First-principles data

With HSE06, we obtain for Al3PAsSb (Cm) a volume of 24.1 Å³ per atom.
With PBEsol, we obtain for TaIrCu4 (F-43m) a phonon-limited resistivity at 300 K of 25.8 μΩ cm.
Calculations on SrPdZn3 (I4mm) with HSE06 yield a density of states within about 0.2 eV of the Fermi level of 0.368 states/eV per atom.
Calculations on tetragonal ZrOS (P4/nmm) with HSE06 yield a theoretical band gap of 1.62 eV.
With r²SCAN, we obtain for Cd4SSe2Te (P-4m2) (under 2 GPa pressure) (remark: without LO-TO splitting) a highest zone-center phonon of 264 cm⁻¹.
Calculations on CsAuS2 (P4/mbm) with BEEF-vdW (remark: doubtful) yield a hole mass (harmonic mean over directions) of 1.379 m_e.
Calculations on rock-salt ZrN (Fm-3m) ((111) plane strained biaxially by -3%) with PBEsol yield a volume of 11.4 Å³ per atom. Experiment gives unstrained ZrN (Fm-3m) a volume of 11.99 Å³/atom (diffraction).
Calculations on SrAgI5Br (P1) with r²SCAN yield a density of states within about 0.4 eV of the Fermi level of 0.373 states/eV per atom.